Computed values

Q: What does DFT-PBE give for Mg2HfGeO6 (R3) (remark: doubtful; without LO-TO splitting)?
A: The ω_max(Γ) is 664 1/cm.

Q: What does PET-OMat-S (machine-learned potential) give for Ru3PtRh2 (P3m1)?
A: The volume per atom is 14.2 Å³ per atom.

Task: estimate the DFT-r2SCAN result for ZrNbO4 (Pmmn).
Answer: formation energy -3.18 eV per atom

Task: estimate the PET-OMat-S+D3(BJ) (machine-learned potential) result for ordered Cd0.5Zn0.5S (P-4m2).
Answer: volume per atom 22.2 Å³ per atom

Q: What does DFT-PBEsol give for PtMn (P4/mmm) (remark: not the ground state; doubtful)?
A: The formation energy is -0.25 eV per atom.

Task: estimate the PET-OMat-S (machine-learned potential) result for rhombohedral Sb (pressure: 4.5 GPa).
Answer: lowest Γ-point phonon frequency excluding acoustic modes (imaginary reported as negative) 86.42 1/cm

Q: What does Tersoff (force field) give for SiO2 (Fd-3m) ((111) plane strained biaxially by +0.5%)?
A: The volume per atom is 18.3 Å³ per atom.
Experiment gives unstrained SiO2 (Fd-3m) a volume of 15.04 Å³/atom (diffraction).

Q: What does DFT-PBE give for Pb5Hf4ZrO15 (Cmm2) (+2% biaxial strain in the (001) plane, other dimensions held) (remark: doubtful)?
A: The E_strain is 10.30 meV/atom.

Q: What does PET-OMat-S (machine-learned potential) give for orthorhombic SrRuO3?
A: The volume per atom is 12.4 Å³ per atom.
Experimentally, SrRuO3 (Pnma) has a volume of 12.08 Å³/atom (diffraction).

Q: What does DFT (LDA) give for Cr2Se3 (R-3) (on the lattice of Cr2S3)?
A: The density of electronic states g(E) within roughly 0.2 eV on either side of the Fermi level is 0.734 states/eV per atom, the spin polarization around the Fermi energy is 21.16 % and the largest local magnetic moment (spin contribution) is 1.696 Bohr magnetons.

Q: What does DFT-PBEsol give for In7PAs6 (R3) (+3% biaxial strain in the (11-20) plane)?
A: The E_strain is 15.55 meV/atom and the average in-plane normal stress (+ tensile, − compressive) is 2.943 GPa.

Q: What does HSE06@PBE give for SrZnNF (P4/nmm)?
A: The computed electronic band gap is 2.55 eV.